SnMgAg2Se4 in #82
functional: DFT-r2SCAN
total magnetic moment per atom: 0.00 μB/atom

Ni6Sc3Ge2 in #229
functional: DFT-r2SCAN
calculated density: 6.82 g/cm3
formation energy ΔE_cp relative to the most competing phases: 20 meV/atom
crystal binding energy relative to isolated atoms: 4.94 eV per atom
density of states at the Fermi level: 0.53 per eV per atom

body-centered tetragonal In, spin polarisation off
functional: DFT-r2SCAN
volume per atom: 26.3 A^3/atom
expt.: In (I4/mmm): volume = 26.14 Å³/atom (diffraction)

Al2CaO4 in #11
functional: the study of doping limits (r2SCAN, against HSE06's band edges)
CBM energy minus n-type Fermi-level pinning energy: 1.22 eV
p-type dopability limit above the valence band edge: 0.80 eV

Er2SrO4 in #62
functional: r2SCAN+rVV10
volume per atom: 14.1 A^3/atom

Ba2SrTeO6 in R-3
functional: TASK
calculated min. direct gap minus E_g (TASK mGGA): 0.10 eV

InGeSe in #166
functional: DFT-HSE06
calculated E_gap: 0.78 eV

WTa44B90 in #12
functional: DFT-r2SCAN
calculated E_gap: 0.00 eV

GaPt3Sc4 in #229
functional: DFT-r2SCAN
bulk modulus B: 134 GPa

(001) ThNBr surface in #129
functional: the study of adsorption in HSE06+D4 (starting from r2SCAN+rVV10's structures)
H* adsorption energy ΔE_ads (hybrid DFT, HSE06+D4): 2.14 eV

AlZr2C MAX phase in #194
functional: DFT (LDA)
calculated density: 5.52 g/cm3
formation energy ΔE_cp relative to the most competing phases: 26 meV/atom
density of states at the Fermi level: 0.31 per eV per atom
expt.: density = 5.3 g/cm³ (theoretical density from lattice parameters)

(001) HfLaTlO4 surface in #129
functional: r2SCAN+rVV10
semilocal EA: 1.76 eV
ionisation potential from a semi-local functional: 4.26 eV

PtNd2O4 in #64
functional: DD-r2SCANH
remark: 4f levels left out
calculated E_gap: 2.25 eV

(01-11) FeCu3S4 surface in #156, slab: large
functional: RPBE
energy of oxygen adsorption with the revised Perdew–Burke–Ernzerhof (RPBE) functional: 1.59 eV

(101) Sn7Fe5 surface in #107
functional: DFT-r2SCAN
surface formation energy: 0.72 J m⁻²

RuCo8Ge8Te7 in #1
functional: DFT-r2SCAN
maximum local moment m_max: 1.32 μ_B
saturation magnetisation μ_0M_s: 0.00 T
min(E_non-FM) − E_FM: -2 meV per magnetic atom

Pt3Sc2Si5 in #36
functional: DFT-r2SCAN
volume per atom: 15.8 A^3/atom

Ba3Hg3Bi4 in I-43d
functional: r2SCAN+rVV10
G: 21 GPa
Young modulus: 54 GPa

Zr2NiTe4 in #164
functional: r2SCAN+rVV10
remark: the magnetic order is undecided
maximum local moment m_max: 0.74 μ_B
saturation magnetisation μ_0M_s: 0.00 T
absolute spin polarisation at the Fermi level: 50 %
min(E_non-FM) − E_FM: 2 meV per magnetic atom

wolframite-type MoMgO4, K interstitial defect
functional: r2SCAN, against HSE06's band edges
donor ionization energy ΔE_D from the conduction band edge: 0.91 eV
deepest defect energy level (above the VBM or below the CBM, whichever is closer): 0.91 eV

Sn8SrBa15O32 in #8
functional: r2SCANh
formation energy per atom: -2.61 eV per atom

Au4Ca3 in #148
functional: r2SCAN+rVV10
G: 19 GPa
Young modulus: 52 GPa

In3Au6Cu in #148
functional: DFT-r2SCAN
formation energy per atom: -0.15 eV per atom

6H-BaFeO3 in P63/mmc, (10-11) surface
functional: DFT-r2SCAN
r²SCAN adsorption energy E_ads of molecularly adsorbed H2: -0.08 eV

Pt6Fe7 in #166
functional: DFT-r2SCAN
G: 61 GPa
Young modulus: 167 GPa

(012) Ta8ScLa7O8N16 surface in #1
functional: DFT-r2SCAN
surface formation energy: 1.40 J m⁻²

(131) Hf6C5O surface in #12
functional: RPBE
DFT-RPBE adsorption energy E_ad of molecularly adsorbed H2O: -0.46 eV

HgInPSe in R3m
functional: r2SCAN+rVV10
G: 23 GPa
Young modulus: 61 GPa

Ga3InN4 in #8, substitutional Tc impurity at the Ga site
functional: r2SCAN, against HSE06's band edges
deepest defect energy level (above the VBM or below the CBM, whichever is closer): 0.58 eV

Nb2N3 in #62, Mg in dilute solid solution
functional: DFT-r2SCAN
Nb-site substitutional solution enthalpy of Mg: -0.77 eV
enthalpy of solution of Mg substituting for Nb at the solubility limit: 1.81 eV
misfit volume of substitutional magnesium on the niobium sublattice: -0.4 Å^3

RhNb15N16 in Fmm2
functional: DFT-r2SCAN
remark: the magnetic order is undecided
maximum local moment m_max: 0.71 μ_B
saturation magnetisation μ_0M_s: 0.04 T
absolute spin polarisation at the Fermi level: 4 %
min(E_non-FM) − E_FM: 0.0 meV per magnetic atom

Fe2Sr2OSe2F2 in #139, Cl interstitial defect
functional: DFT-r2SCAN
remark: with one F atom pushed out of its site, with the framework broken
interstitial chlorine binding energy: -0.97 eV